Task: estimate the DFT-r2SCAN result for BaAlGeH (P3m1, no. 156) (-1% biaxial strain parallel to (0001)) (remark: doubtful).
Answer: reciprocal of the direction-averaged inverse hole effective mass 0.383 m₀

Task: estimate the DFT-r2SCAN result for CdO (Fm-3m) (remark: doubtful: so small a gap may close between the k-points).
Answer: computed electronic band gap 0.06 eV
Measurements on CdO (Fm-3m) find an optical gap of 2.1 eV (mostly optical data, may exceed electronic gap).

Task: estimate the DFT (LDA) result for NaTlS2 (R-3m, no. 166).
Answer: ΔH_f -0.65 eV atom⁻¹

Q: What does PET-MAD-S 1.6 (machine-learned potential) give for hcp metallic silver (+1% biaxial strain parallel to (0001))?
A: The mean atomic volume is 17.7 Å^3/atom.
Experimentally, unstrained Ag (P63/mmc) has a volume of 17.81 Å³/atom (diffraction).

Task: estimate the SCAN result for Y2InN3 (P-3m1) (on the lattice of Sc2InN3).
Answer: reciprocal of the direction-averaged inverse hole effective mass 0.408 m₀

Task: estimate the DFT-PBEsol result for α-quartz silicon(IV) oxide (P3_221, no. 154).
Answer: unit-cell parameter a 4.947 Å, lattice constant c 5.440 Å, density ρ 2.595 g/cc and mean distance to the closest neighbouring atom 1.621 Å
In the lab, it shows a = 4.916, c = 5.409 Å (diffraction) and a density of 2.648 g/cm³ (α-quartz).

Task: estimate the DFT-PBEsol result for HfTa2C3 (P-3m1, no. 164).
Answer: product of resistivity and electron mean free path in the ab plane 10.44 10⁻¹⁶ Ω m², ρλ product along [001] 10.82 10⁻¹⁶ Ω m², Poisson's ratio (Voigt–Reuss–Hill average) 0.208, longitudinal sound speed in the polycrystalline material 6.602 km/s, isotropic aggregate V_S 4.009 km/s and θ_D^el 587.4 K

Q: What does PET-OMAD-S (machine-learned potential) give for D022 TaAl3 (I4/mmm) (-1.2% biaxial strain in the (110) plane)?
A: The mean atomic volume is 15.3 Å^3/atom.
In the lab, unstrained TaAl3 (I4/mmm) shows a volume of 15.75 Å³/atom (293 K, diffraction).

Q: What does DFT-PBEsol give for ZrZn (Pm-3m)?
A: The Poisson's ratio (Voigt–Reuss–Hill average) is 0.315, the longitudinal sound speed in the polycrystalline material is 5.045 km/s, the isotropic aggregate V_S is 2.620 km/s and the θ_D^el is 333.9 K.

Task: estimate the PET-OMAD-S (machine-learned potential) result for KSnBi (P63mc) (remark: without LO-TO splitting).
Answer: highest optical phonon frequency at Γ 146 cm-1

Task: estimate the DFT-PBEsol result for wurtzite CdTe (P63mc) (at 4.5 GPa).
Answer: stiffness matrix element C33 91.10 GPa, stiffness matrix element C44 8.87 GPa, Poisson's ratio (Voigt–Reuss–Hill average) 0.419, longitudinal sound speed in the polycrystalline material 3.455 km/s, isotropic aggregate V_S 1.292 km/s and θ_D^el 138.4 K
In the lab, CdTe (phase not stated) at ambient pressure shows a Debye temperature of 158 K (bulk value). In the lab, CdTe (zincblende, F-43m) at ambient pressure shows a Poisson's ratio of 0.41, a longitudinal speed of sound of 3.4 km/s (300 K) and a transverse speed of sound of 1.7 km/s (300 K).

Task: estimate the DFT-PBE result for ZrTiN2 (P4/nmm, no. 129) (periodic 2/2 multilayer).
Answer: density of states N(E) averaged over approximately E_F ± 0.4 eV 0.400 states/eV per atom

Q: What does DFT-PBEsol give for cooperite (platinous sulfide)?
A: The mean atomic volume is 18.3 Å^3/atom.
Experiment gives it a volume of 18.36 Å³/atom (diffraction).

Task: estimate the PBE+rVV10L result for NaCl-type lanthanum monophosphide (under an applied pressure of 8 GPa).
Answer: mean atomic volume 25.0 Å^3/atom
When LaP (Fm-3m) at ambient pressure is measured, the volume is 27.34 Å³/atom (diffraction).

Task: estimate the WC result for Zr2HfCN2 (I4/mmm, no. 139) (keeping the Ti2HfCN2 lattice).
Answer: computed electronic band gap 0.00 eV

Task: estimate the SCAN result for nickel bismuthide (P6_3/mmc, no. 194) (keeping the NiSb lattice).
Answer: net magnetization 0.00 Bohr magnetons per atom